First-principles data

Compound & Space group & Theory & Remark & Result & experiment \\
\hline
tetragonal Ta$_{3}$Ru$_{2}$Ga & P4/mmm, no. 123 & DFT-PBEsol & - & incompressibility 207 GPa & - \\
Sc3RhAu2 & P-3m1 & BLYP & doubtful: it includes the strain energy of another functional's geometry & formation energy per atom -0.90 eV/atom & - \\
trigonal Ga$_{2}$AlP$_{3}$ & P3m1, no. 156 & rSCAN & - & computed VBM–CBM gap 1.87 eV & - \\
cubic PbF$_{2}$ & Fm$\bar{3}$m, no. 225 & optB88-vdW & - & mean atomic volume 18.2 Å³/atom & volume 17.38 Å³/atom (diffraction) \\